{"compound": "Br1 N1 V1", "space_group": "P-3m1", "method": "PBE+D3(BJ)", "calculated bandgap [eV]": 0.0}
{"compound": "Co3 Ru1 Si8", "space_group": "Cmmm", "method": "DFT-PBEsol", "near-Fermi-level density of states (DOS, window half-width ≈ 0.4 eV) [states/eV per atom]": 0.397}
{"compound": "Pt8 Sb1 Sc2 Sn1", "space_group": "R3m", "system": "external pressure of 3 GPa", "method": "r2SCAN+rVV10", "remark": "doubtful: the average over energy may be far from the value at the Fermi level itself, and can even change the other way", "near-Fermi-level density of states (DOS, window half-width ≈ 0.4 eV) [states/eV per atom]": 0.402}
{"compound": "S1 Se1 Sn1", "space_group": "P1", "system": "(001) in-plane biaxial strain of +1%, no out-of-plane cell relaxation", "method": "PBE+D3(BJ)", "mean nearest-neighbour distance [Å]": 2.637, "distance from selenium to the closest atom in its first coordination shell [Å]": 2.710, "longest center-to-vertex distance in the Se coordination polyhedron [Å]": 2.748}
{"compound": "ordered GeS0.5Se0.5", "space_group": "P21/m", "system": "uniaxially strained by -1.5% along [010]", "method": "rev-vdW-DF2", "strain-induced change in total energy [meV/atom]": 0.874, "stress along the uniaxial loading direction (positive for tension) [GPa]": -0.911}
{"compound": "ordered MoS0.25Se1.5Te0.25", "space_group": "Pm", "system": "+4.5% [010] uniaxial strain, lateral dimensions fixed", "method": "HSE06@PBE", "calculated smallest direct gap [eV]": 1.536}
{"compound": "10H-carborundum", "space_group": "P3m1", "experiment": "SiC (alpha, wurtzite, P63mc): electron mass 0.6 m_e (300 K)", "method": "DFT-PBE", "CBM effective mass [m₀]": 0.49}
{"compound": "KYS2", "space_group": "R-3m", "experiment": "volume 25.54 Å³/atom (293 K, diffraction)", "method": "DFT (LDA)", "atomic volume [Å³ per atom]": 24}